crystal & space group & system & theory & remark & result & experimental value \\
\hline
Hg3Se2Te & P-3m1 & - & MS2 & doubtful & average DOS within approximately ±0.2 eV of the Fermi level 0.455 states/eV per atom & - \\
TaIrCo2 & P4/mmm & +2.25% shear strain between [110] and [001] & PET-OMat-S (machine-learned potential) & - & frequency of the lowest Γ-point optical mode (negative values denote imaginary frequencies) 118.8 cm⁻¹ & - \\
PdAgCuBi & P3m1 & - & LDA & - & calculated band-gap energy 0.00 eV & - \\
Sn2GeSi & Pmm2 & - & SevenNet-0 (machine-learned potential) & doubtful: it relaxed to a cell whose proportions differ from the given one's by over 8% & mean atomic volume 28.3 A^3/atom & - \\
TaMo3S6Se2 & Imm2 & +2% strain applied along the [100] axis & AM05 & - & calculated band-gap energy 0.00 eV & - \\
PdAu6BiIn2 & P3m1 & - & r²SCAN & - & average DOS within approximately ±0.2 eV of the Fermi level 0.360 states/eV per atom & - \\
Co3InSi6 & R-3m & - & GGA-PBE & - & formation energy from the elements -0.38 eV/atom & - \\
HfNb4C2N3 & R3m & biaxially strained by +0.8% in the (0001) plane & GGA-PBEsol & - & a-axis lattice constant 3.158 angstrom; c 38.23 angstrom; density ρ 9.297 g/cm^3; mean nearest-neighbour distance 2.206 angstrom; shortest N nearest-neighbour distance 2.181 angstrom; longest N–X distance (X = first-shell neighbor) 2.268 angstrom & - \\
CaHfS3 & P3m1 & - & GGA-PBE & - & mean atomic volume 22.3 A^3/atom & - \\
AlGaAs2 & P3m1 & at the lattice parameters of AlGaP2 & RPBE & - & effective mass of electrons 0.11 m_0 & - \\
HfTiS4 & P2/m & +0.75% shear strain between [010] and [001] & LDA & - & calculated band-gap energy 0.00 eV & - \\
awaruite (FeNi3) & - & - & LDA & - & average DOS within approximately ±0.2 eV of the Fermi level 0.804 states/eV per atom; spin polarization near the Fermi level -59.58 %; maximum local spin moment 2.750 μ_B & ordered moment 2.97 μB (Cu3Au type, for Fe, ordered, neutron diffraction) \\
cubic Ag2O & Pn-3m & - & vdW-DF-cx & - & frequency of the lowest Γ-point optical mode (negative values denote imaginary frequencies) 38.82 cm⁻¹ & - \\
B2 YZn & Pm-3m & - & GGA-PBEsol & - & mean atomic volume 21.8 A^3/atom & volume 22.90 Å³/atom (diffraction) \\
WMo & Cmme & biaxially strained by -0.75% in the (001) plane & GGA-PBEsol & - & longest W–X distance (X = first-shell neighbor) 2.740 angstrom; out-of-plane strain normal to (001) 0.684 % & - \\
Ba3SrO2I4 & Cm & - & GGA-PBE & doubtful & hole effective mass mh* harmonically averaged over directions 1.387 m_0 & - \\